[PBEsol] cubic Pb2K (Fd-3m) (remark: doubtful: the k-mesh, or the interpolation on it, may be too coarse): formation energy = -0.2 eV/atom
[r2SCAN] monoclinic MgBaF2Cl2 (Cm), Se_Cl (site 2 of 4), sublattice concentration 1/8: net spin moment of the cell = 1 μB, largest spin moment on one atom = 0.456 μB
[PBE] monoclinic Ga6P2As3Sb (Cm): formation energy = -0.3 eV/atom
[PBE] tetragonal dimanganese antimonide (P4/nmm) (remark: not the ground state): net magnetic moment = 1.6 μB/atom; vs expt.: net moment = 0.58 μB/atom (roughly, on a bulk sample)
[r2SCAN] Si4Ge3C (P-43m) (remark: doubtful: it includes the strain energy of another functional's geometry): energy of mixing from SiGe and SiC in the F-43m structure = 283.9 meV/atom
[PBE] tetragonal ScLaSb(100) (I4/mmm), film 6.7 angstroms in thickness: work function = 2.5 eV
[PBE] cubic nickel(001) (Fm-3m), film 6.9 angstroms in thickness: density of states within about 0.2 eV of the Fermi level = 1.738 states/eV per atom, spin polarisation near the Fermi level = -81.88 %, largest spin moment on one atom = 0.756 μB
[PBE+D3(BJ)] monoclinic ReMoS2Se2 (Cm), sheet, 2 layers thick: density of states within about 0.2 eV of the Fermi level = 0.441 states/eV per atom
[HSE06] α-MgH2 (P42/mnm), (001) surface, 9.0 Å film: calculated smallest direct gap = 5.073 eV
[MS2] zinc-blende mercuric telluride(110), film 13.8 angstroms in thickness: electron affinity = 4.5 eV; vs expt.: HgTe (F-43m): electron affinity = 5.5 eV
[LDA] alpha-Si3N4 (P31c): formation energy = -1.4 eV/atom; vs expt.: formation enthalpy = -828.9 kJ/mol (α)
[PBEsol] molybdenum(IV) sulfide, As_S in a sheet, sublattice concentration 1/24: substitution energy = 2.2 eV
[mBJ] ZrSi5N8 (I-4), Bi substituting for Si (site 1 of 2), 1 in 10 (remark: doubtful): net spin moment of the cell = 1 μB
[PBEsol] silver(I) chloride, (001) film, thickness of about 11 Å, with substitution of the outermost Ag by Au (remark: doubtful): work function = 5.3 eV
[PBE0@PBE] trigonal ordered Ga0.5Al0.5N(11-20) (P3m1), film 4.8 angstroms in thickness: electron affinity = 3.2 eV
[r2SCAN] orthorhombic magnesium germanium diphosphide(010) (Pna21), film 12.2 angstroms in thickness: electron affinity = 4.0 eV
[PBE0@PBE] CuPt-type In0.5Ga0.5P(11-20), film 6.0 angstroms in thickness: calculated smallest direct gap = 2.055 eV; vs expt.: bulk In0.5Ga0.5P (CuPt-ordered, R3m): band gap = 1.85 eV (298 K, ordered alloy, smallest gap observed)
[PBE] lithium-intercalated graphite (LiC6) (remark: doubtful: it includes the strain energy of another functional's geometry): formation energy = -0.1 eV/atom
[LDA] GeSi3O8 (Cmmm), B substituting for Si (site 1 of 2), 1 in 6: calculated widest gap near the Fermi level = 3.665 eV, calculated gap between filled and empty levels = 0.000 eV
[PBEsol] tetragonal AgLaSb2 (P4/nmm): volume = 26 Å³/atom
[PBEsol] orthorhombic rhodium monogermanide(001), film 12.9 angstroms in thickness: work function = 4.6 eV
[optB88-vdW] LiNbO3-type lithium metatantalate, Hg_Li, sublattice concentration 1/8: calculated widest gap near the Fermi level = 2.850 eV, calculated gap between filled and empty levels = 0.151 eV; vs expt.: undoped LiTaO3 (R3c): band gap = 4.71 eV (UV absorption edge)
[r2SCAN+D3(BJ)-ATM] trigonal ZrHf2S6 (P-3m1), Cl_S (site 1 of 3), sublattice concentration 1/24: substitution energy = -0.2 eV
[MACE-MPA-0 (machine-learned potential)] monoclinic CoRuGeSi (P21): lowest optical phonon at the zone centre (negative if imaginary) = 130.4 cm⁻¹
[r2SCAN] trigonal Mo3AlC2N2 (P-3m1), O_N, 12.5% O doping: density of states within about 0.4 eV of the Fermi level = 0.239 states/eV per atom
[PBEsol] orthorhombic PtRu3O8 (Cmmm) (remark: doubtful: the average over energy may be far from the value at the Fermi level itself, and can even change the other way): density of states within about 0.4 eV of the Fermi level = 0.512 states/eV per atom
[PBE] HfNi4As2 (P42/mnm), (001) surface, 9.4 Å film: density of states within about 0.2 eV of the Fermi level = 0.814 states/eV per atom
[PBEsol] orthorhombic titanium orthosilicate (Cmmm), Ti_Si (q = 0), 24-site supercell: mean outward shift of the defect site's first shell of neighbours = 0.116 Å, largest shift of a host atom = 0.149 Å
[PBEsol] monoclinic GaYO3(001) (C2/m), film 12.0 angstroms in thickness: ionization energy = 6.6 eV
[PBEsol] Bi6Te6Se2S, sheet: formation energy = -0.3 eV/atom
[PBE] trigonal PtSeTe (P3m1): lattice constant a = 3.949 Å, lattice constant c = 5.183 Å, density = 9.529 g/cm³, mean distance to the nearest neighbour = 2.627 Å, shortest distance between two atoms = 2.606 Å
[PBEsol] tetragonal CuTi2(001) (I4/mmm), film 15.9 angstroms in thickness: density of states within about 0.2 eV of the Fermi level = 1.317 states/eV per atom